Within DFT-r2SCAN, Hf(CN2)2 (100) (space group P2_1/c, No. 14) is found to have a surface energy of 0.46 J/m2.
Hf2Nb2Ge2C3 (space group P-3m1) was studied in DFT-r2SCAN, where its density equals 9.56 g/cm³, its cohesive energy equals 6.89 eV/atom and its states at Fermi level equals 0.35 per eV per atom.
Within DFT-r2SCAN, Ca8La8Pd48C (calcium lanthanum palladium carbide) (space group P4/mmm, No. 123) (without spin polarization) is found to have a formation energy of -0.67 eV/atom.
Within r²SCAN+rVV10, MgCdSn2P4 (magnesium cadmium tin phosphide) (space group I-4, No. 82) is found to have a volume of 25.0 Å³/atom.
Within r²SCANh, Sr3Cd2As2Se2 (space group R-3m) is found to have a computed least direct gap of 1.69 eV, a computed band gap with spin-orbit coupling of 1.56 eV, a density of 5.24 g/cm³ and an energy above competing phases of 1 meV/atom.
Within DFT-r2SCAN, TiSeS (110) (space group Imma, No. 74) is found to have a surface energy of 0.41 J/m2.
The (010) surface of Bi4Se3S3 (space group Pmc21) was studied in the study of adsorption in HSE06 (starting from r²SCAN+rVV10's structures) (remark: at this coverage), where its adsorption energy of H by HSE06 equals 0.70 eV.
Within DFT-r2SCAN, BaCu2GeSe2S2 (space group Ama2, No. 40) is found to have a formation energy of -0.90 eV/atom.
Within DFT-r2SCAN, tetragonal CdP2 (112) is found to have a surface energy of 0.67 J/m2.
Within DFT-HSE06, Cu4TeS (space group C222_1, No. 20) is found to have a computed band gap of 0.98 eV.
Within DFT-r2SCAN, Hf2Ta2C3 (space group C2/m) is found to have a formation energy of -0.88 eV/atom.
Within DFT-r2SCAN, KY4Th3As6Te2 (space group P63/mmc) is found to have a shear modulus of 38 GPa and a Young's modulus of 97 GPa.
Within DFT-r2SCAN, Zr6GeSi (space group P-4, No. 81) is found to have a density of 6.42 g/cm³, an energy above competing phases of 35 meV/atom, a cohesive energy of 5.91 eV/atom and a states at Fermi level of 1.05 per eV per atom.
Within DFT-r2SCAN, Al7O9 (space group P-3) is found to have a volume of 9.5 Å³/atom.
Na11La3H8O6 (space group Cmmm) was studied in DFT-HSE06, where its computed band gap with spin-orbit coupling equals 4.38 eV and its energy above competing phases equals 48 meV/atom.
Within DFT-r2SCAN, the (010) surface plane of Li2HgAl2S5 (lithium mercury aluminum sulfide) (space group Cm, No. 8) is found to have a surface energy of 0.38 J/m2.
Within r²SCAN+U, V2Mo3O12 (space group C2/c) is found to have a shear modulus of 27 GPa and a Young's modulus of 69 GPa.
Within DFT-r2SCAN, Ba2Pt intermetallic (space group P-3m1, No. 164) is found to have a bulk modulus of 15 GPa.
Experimentally, MgTe (P63mc) has a volume of 33.00 Å³/atom (diffraction). wurtzite MgTe (space group P6_3mc, No. 186) was studied in r²SCAN+rVV10, where its volume equals 33.4 Å³/atom.
ScH2Br (space group P-6m2, No. 187) was studied in DFT-r2SCAN, where its density equals 3.87 g/cm³, its energy above competing phases equals 13 meV/atom, its cohesive energy equals 3.55 eV/atom and its states at Fermi level equals 0.02 per eV per atom.
The (-111) surface plane of CsRbPbS3 (cesium rubidium lead sulfide) (space group P-1, No. 2) was studied in DFT-r2SCAN, where its surface energy equals 0.14 J/m2.
Within DFT-r2SCAN, AgScHfO4 (space group Pmc21) is found to have a shear modulus of 54 GPa and a Young's modulus of 145 GPa.
Experiment gives SnSO4 (Pnma) a density of 4.15 g/cm³ (experimental, not X-ray). SnSO4 (space group Pnma, No. 62) was studied in DFT-r2SCAN, where its density equals 3.99 g/cm³, its energy above competing phases equals 45 meV/atom and its cohesive energy equals 4.39 eV/atom.
Within r²SCAN+rVV10, CuZr16Br31 (space group R3m) is found to have a net magnetic moment of 0.00 μB/atom.